Computed values

## ordered Sn$_{0.125}$Ge$_{0.125}$Si$_{0.75}$ (P-42m, No. 111), +1.2% biaxial strain parallel to (001)
PBEsol results
strain energy per atom: 2.668 meV/atom
avg. in-plane stress (+ = tension): 1.636 GPa

## Al$_5$As$_3$In$_2$P$_4$ (R3m, No. 160)
MACE-MPA-0 (machine-learned potential) results
remark: without LO-TO splitting
highest Γ-point phonon frequency: 417 1/cm

## AlAsB$_2$PSb (Cm, No. 8)
PBEsol results
formation enthalpy: 0.1 eV atom⁻¹

## BiC$_2$O$_3$ (C2/m, No. 12)
r2SCAN+D4 results
theoretical energy band gap: 2.6 eV

## Ga$_2$N$_6$ScZr$_3$ (C2/m, No. 12)
PBEsol results
aggregate compressional wave velocity V$_P$: 7.576 km s⁻¹
transverse acoustic velocity v$_T$ in polycrystalline form: 4.303 km s⁻¹
Debye temperature derived from elastic moduli: 635.6 K

## α-titanium, +0.5% biaxial strain parallel to (10-10)
spline MEAM (force field) results
average volume per atom: 17 Å^3/atom
measured: unstrained Ti (P63/mmc): volume 17.64 Å³/atom (diffraction)

## Ga$_2$InTe$_2$ (Cm, No. 8)
r2SCAN+SOC results
average volume per atom: 27 Å^3/atom

## Cd2TiSe2S2 (Fmm2)
rVV10 results
theoretical energy band gap: 1.1 eV